DFT results

## Hf3CN2 [P21/m], ε_biax = +1% in the (001) plane
PET-OMAD-S (machine-learned potential) results
average volume per atom: 11.8 Å³ per atom

## Ba3HfZrO7 [I4mm]
PBE results
average volume per atom: 16.3 Å³ per atom

## WMoAgAl5 [P4/mmm], ε_biax = +1.2% in the (100) plane
optB88-vdW results
average volume per atom: 15.9 Å³ per atom

## LiMnNbO4 [P4322]
PET-OMat-S (machine-learned potential) results
remark: not the ground state
average volume per atom: 12.0 Å³ per atom

## YSc3AlN5 [Imm2]
MACE-MPA-0 (machine-learned potential) results
average volume per atom: 11.6 Å³ per atom

## Rb3Bi2 [C2/c]
SevenNet-0 (machine-learned potential) results
average volume per atom: 48.1 Å³ per atom

## 3C-BaRuO3, under 4 GPa
r²SCAN results
remark: doubtful
average volume per atom: 12.7 Å³ per atom
lab value: BaRuO3 (R-3m) at ambient pressure: volume 13.78 Å³/atom (diffraction)

## Pd3Cu3Sn2 [R-3m]
SevenNet-l3i5 (machine-learned potential) results
average volume per atom: 15.8 Å³ per atom

## Zn3InGaO6 [R3m], -1.5% uniaxial strain along [0001]
PET-MAD-S 1.6 (machine-learned potential) results
average volume per atom: 11.7 Å³ per atom

## wurtzite SiGe
r²SCAN results
average volume per atom: 21.4 Å³ per atom

## face-centered cubic Co
PBEsol results
average volume per atom: 10.4 Å³ per atom
lab value: volume 11.13 Å³/atom (291 K, diffraction)

## Co2Ag3Cu [P2/m]
PBEsol results
average volume per atom: 13.9 Å³ per atom